First-principles data

crystal	symmetry	case	theory	remark	result	measured
hexagonal Ti4C2GeCd	P-6m2, no. 187	-	DFT-PBEsol	-	bulk modulus 145 GPa	-
tetragonal Au2PdCuIn2	P-4m2, no. 115	-	r²SCAN-L	-	energy of formation -0.1 eV per atom	-
tetragonal Hf2PdPt3	P4mm, no. 99	-	PET-OMAD-S (machine-learned potential)	-	shear modulus (Hill average) 55.45 GPa; Young's modulus (Hill average) 151.7 GPa; elastic constant C11 226.8 GPa; elastic constant C12 193.5 GPa; elastic constant C13 149.6 GPa; elastic constant C33 289.3 GPa	-
rhombohedral YCd2AsO6	R3, no. 146	-	GW (G0W0@HSE06)	-	calculated band gap 4.1 eV	-
HgGeF6	R-3	-	DFT-HSE06	-	volume 15 Å³ per atom	-
tetragonal IrCu7	P4/mmm, no. 123	-	DFT-r2SCAN	-	resistivity from phonons at 300 K (in the basal plane) 6.793 μΩ cm; resistivity from phonons at 300 K (along c) 6.577 μΩ cm; electron-phonon coupling constant λ 0.166; electrons' mean free path at 300 K 17.72 nm	-
Ta2Au2In	I4/mmm	-	DFT-r2SCAN	-	resistivity times mean free path, ρλ (along c) 14.06 10⁻¹⁶ Ω m²	-
monoclinic MgCd2ZnSe4	Pm, no. 6	pressure: 2 GPa	DD-RSH-CAM	-	calculated band gap 2.7 eV	-
cubic MgY2In	Fm-3m, no. 225	-	DFT-PBEsol	-	volume 26 Å³ per atom	-
tetragonal HfNbCu	P4/nmm, no. 129	-	MS-PBEl	-	volume 17 Å³ per atom	-
orthorhombic Hf3VC4	Pmmm, no. 47	-	DFT-PBEsol	-	elastic Debye temperature 591.2 K	-
triclinic NaLiCdSnS3Se	P1, no. 1	-	rSCAN	doubtful: it includes the strain energy of another functional's geometry	energy of formation -0.9 eV per atom	-
monoclinic Y4HfZrN6	C2/m, no. 12	-1.2% biaxial strain parallel to (001)	r²SCAN+SOC	-	density of states within about 0.4 eV of the Fermi level 0.183 states/eV per atom; energy relative to the unstrained cell 5.480 meV/atom; mean in-plane stress, positive in tension -5.512 GPa	-
orthorhombic Mg2GaPN4	Pmn2_1, no. 31	+0.8% biaxial strain parallel to (001)	DFT-PBEsol	-	energy relative to the unstrained cell 1.491 meV/atom; mean in-plane stress, positive in tension 2.674 GPa	-
monoclinic Bi8PdRh3	C2/m, no. 12	-	PET-MAD-S 1.6 (machine-learned potential)	-	volume 25 Å³ per atom	-
tetragonal BiAlPAs	P-4m2, no. 115	-	DFT-PBEsol	-	energy of formation 0.0 eV per atom	-
rhombohedral Mg2CdZnO4	R3m, no. 160	uniaxial strain ε = +2% along [0001]	DFT-HSE06	-	calculated band gap 2.9 eV	-
trigonal W3MoS5Se3	P3m1, no. 156	uniaxial strain ε = +1.6% along [11-20]	r²SCAN+D3(BJ)	-	mean transverse strain -0.298 %	-
YRhS	F-43m	-	DFT-PBEsol	-	shear modulus (Hill average) 27.39 GPa; Young's modulus (Hill average) 76.24 GPa; elastic constant C11 157.8 GPa; elastic constant C12 97.65 GPa; elastic constant C44 25.72 GPa; Poisson's ratio (Hill average) 0.392	-
Pt	Fm-3m	+2% uniaxial strain along [111]	DFT-PBEsol	-	density of states within about 0.2 eV of the Fermi level 1.775 states/eV per atom; mean Fermi velocity 4.294 10⁵ m/s; Drude plasma energy (mean over directions) 8.916 eV; Drude plasma energy (in the basal plane) 9.122 eV; Drude plasma energy (along c) 8.489 eV; resistivity times mean free path, ρλ (mean over directions) 3.479 10⁻¹⁶ Ω m²	unstrained Pt (Fm-3m): plasma energy 6.6 eV (300 K, infrared Drude fit), plasma energy 5.1 eV
sodium chloride	-	-	PET-OMAD-S+D3(BJ) (machine-learned potential)	-	volume 21 Å³ per atom	volume 22.42 Å³/atom (295 K, diffraction)
LuTaSe4	P2/c	-	r²SCAN+D3(BJ)	-	hole mass (harmonic mean over directions) 0.329 m_e	-
trigonal Ca3Zn5O8	P3m1, no. 156	-	DFT (LDA)	-	mean electron mass 0.26 electron masses	-
monoclinic ordered Sc2Se1.75S1.25	C2, no. 5	-	PET-MAD-S 1.6 (machine-learned potential)	-	volume 23 Å³ per atom	-
WPt2	Immm	at 8 GPa	PET-OMAD-S (machine-learned potential)	-	volume 15 Å³ per atom	-
tetragonal Ir4Ga3Zn	P4/mmm, no. 123	-	DFT-PBEsol	-	volume 14 Å³ per atom	-
orthorhombic ordered Hf0.5Ti1.5N	Imma, no. 74	-	DFT-r2SCAN	-	volume 13 Å³ per atom	-
tetragonal BaSr2SnC	P4/mmm, no. 123	-	DFT-PBEsol	-	resistivity times mean free path, ρλ (in the basal plane) 27.16 10⁻¹⁶ Ω m²; resistivity times mean free path, ρλ (along c) 9.463 10⁻¹⁶ Ω m²; Poisson's ratio (Hill average) 0.242; longitudinal speed of sound in a polycrystal 3.565 km/s; transverse speed of sound in a polycrystal 2.080 km/s; elastic Debye temperature 219.8 K	-
GaAl2N3	I-4m2	-	PET-OMat-S (machine-learned potential)	-	mean lattice thermal conductivity at 300 K 112.2 W/(m K); lattice thermal conductivity across the c axis at 300 K 130.9 W/(m K); mean lattice thermal conductivity at 300 K with a single isotope of each element 117.5 W/(m K)	-
rhombohedral NaAuF2	R-3m, no. 166	-	DFT-r2SCAN	-	highest zone-centre vibration of the computed cell 500.0 cm⁻¹	-
cubic tungsten trioxide	Pm-3m, no. 221	[001], [110] shear strain component = +6.75%	CHGNet 0.3.0 (machine-learned potential)	-	energy relative to the unstrained cell 9.716 meV/atom; shear stress 3.123 GPa	-
Ca2TeI2	R-3m	-	optB88-vdW	without LO-TO splitting	top optical phonon 223 cm⁻¹	-